## In3NPSb [Cm]
DFT-r2SCAN results
V/N: 24.8 Å³/atom

## ScBi2O4Br [P4/mmm]
rev-vdW-DF2 results
V/N: 16.5 Å³/atom

## Sc3RuAg2 [P4/mmm]
rev-vdW-DF2 results
V/N: 18.5 Å³/atom

## ScW5 [P2/m]
PET-MAD-S 1.6 (machine-learned potential) results
V/N: 16.5 Å³/atom

## Ga6P2As3Sb [P-4m2]
DFT-HSE06 results
V/N: 23.0 Å³/atom

## ZrZnIn2 [P4/mmm]
DFT-PBEsol results
V/N: 19.5 Å³/atom

## TbRu2B2 [I4/mmm]
DFT-r2SCAN results
V/N: 14.7 Å³/atom

## CdSe [Fm-3m]
DFT-r2SCAN results
V/N: 23.0 Å³/atom
lab value: CdSe (P63mc): volume = 28.05 Å³/atom (diffraction)